Simulation summary

| Formula | Space group | Method | Volume [Å³ per atom] | observed |
|---|---|---|---|---|
| Ga2TeSe2 | Cc | r2SCAN | 27.2 | Ga2TeSe2 (I41md): volume 28.26 Å³/atom (diffraction) |
| Ba2S3 | I4_1md | r2SCAN+rVV10 | 28.5 | - |
| Tl3MnO4 | P63 | r2SCAN | 20.9 | - |
| Sc2CuAl3 | R-3m | PBEsol | 16.8 | - |
| Ca3Ti2O7 | Cmcm | r2SCAN | 11.9 | - |
| FeVO4 | Cmcm | r2SCAN | 11.8 | volume 11.86 Å³/atom (diffraction) |
| Ti4TaOs | C2/m | r2SCAN | 16.4 | - |
| YCr(BO3)2 | R-3 | HSE06 | 10.2 | - |